With r²SCAN, we obtain for LuTiAl6 (P4/mmm) a phonon contribution to the basal-plane electrical resistivity at room temperature of 11.65 micro-ohm cm, a phonon contribution to the c-axis resistivity at room temperature of 11.11 micro-ohm cm, an e-ph coupling constant of 0.282 and an electronic mean free path ℓ at room temperature of 13.73 nm.

With HSE06, we obtain for La2Pt4ZnAg3 (C222) (biaxially strained by -2% in the (100) plane) a mean atomic volume of 20.3 Å^3/atom.

With HSE12, we obtain for lonsdaleite silicon a calculated band gap E_g of 1.22 eV. Experiment gives it a band gap of 1.2 eV (4-layer polytype, optical transmission).

Calculations on Sn2Se3 (tin sesquiselenide) (R-3m) with r2SCAN+rVV10 yield a mean atomic volume of 26.0 Å^3/atom.